{"formula": "ScPt₂Cd", "sg": "P4/mmm", "case": "constrained to the ScPt₂Zn lattice", "xc": "vdW-DF-cx", "density of electronic states g(E) within roughly 0.2 eV on either side of the Fermi level [states/eV per atom]": 0.266, "average electron speed at the Fermi level [10⁵ m/s]": 7.616}
{"formula": "Hf₂Zn₃Al₃", "sg": "Pmmm", "xc": "PET-OMat-S (machine-learned potential)", "ΔH_f [eV atom⁻¹]": -0.36, "experiment": "Hf2Zn3Al3 (alloy, Pm-3m): formation enthalpy = -360.8 kJ/mol (300 K, direct drop calorimetry)"}
{"formula": "NiAgSn₂", "sg": "P2₁/m", "case": "-4.5% [010] uniaxial strain", "xc": "optPBE-vdW", "density of electronic states g(E) within roughly 0.2 eV on either side of the Fermi level [states/eV per atom]": 0.372}
{"formula": "cubic perovskite potassium manganese chloride", "xc": "DD-r²SCANH", "net spin moment [μ_B/atom]": 0.00}